Computed values

| Formula | Symmetry | Case | Functional | Remark | Result | experimental value |
|---|---|---|---|---|---|---|
| Li2CdPb | #225 | - | GGA-PBE | - | density of states within about 0.2 eV of the Fermi energy 0.330 states/eV per atom; ⟨v_F⟩ 10.70 10⁵ m/s | - |
| rocksalt sodium bromide | - | +3% [001] uniaxial strain | GGA-PBE | - | energy relative to the unstrained structure 1.943 meV per atom; applied uniaxial stress (σ > 0 for tension) 0.892 GPa | - |
| HfSn2SiO8 | #12 | - | MACE-MPA-0 (machine-learned potential) | without LO-TO splitting | highest phonon wavenumber at q = 0 (without LO–TO splitting) 773 cm⁻¹ | - |
| TiSi4C5 | #160 | - | WC | - | effective mass of electrons 1.00 m_0 | - |
| indium(I) iodide (InI) | #63 | +0.8% [010] uniaxial strain | r²SCAN | - | lattice parameter along the a axis 4.871 Å; cell parameter along the b axis 12.99 Å; c 4.814 Å; density 5.271 g/cm3; ⟨d_NN⟩ 3.233 Å; shortest I–X distance (X in the first shell) 3.233 Å | InI (Cmcm): a = 4.75, b = 12.76, c = 4.91 Å (diffraction, on the paper's own axes); unstrained InI (orthorhombic, Cmcm): density 5.31 g/cm³ (298 K) |
| CsI | Pm-3m | on the lattice of TlI | DFT-LDA | - | Poisson's ratio (Voigt–Reuss–Hill average) 0.310; polycrystalline longitudinal elastic wave velocity v_l 3.549 km/s; transverse elastic wave velocity in the polycrystal 1.863 km/s; Debye characteristic temperature from elastic data 192.1 K | unstrained CsI (CsCl structure, Pm-3m): transverse speed of sound 1.267 km/s (polycrystal, derived from elastic constants and density, VRH average), Debye temperature 126.2 K (0 K, from elastic constants, low-temperature limit); unstrained CsI (CsCl type, Pm-3m): Poisson's ratio 0.255 (286 K, Hill average of single-crystal elastic constants, ultrasonic pulse), longitudinal speed of sound 2.225 km/s (286 K, Hill average from single-crystal constants, ultrasonic pulse) |
| CuIr | #123 | - | DFT-LDA | - | density of states within about 0.2 eV of the Fermi energy 1.486 states/eV per atom; ⟨v_F⟩ 3.452 10⁵ m/s | - |
| calcite lutetium borate | - | - | r²SCAN | - | mean atomic volume 11.3 Å³ per atom | volume 11.31 Å³/atom (diffraction) |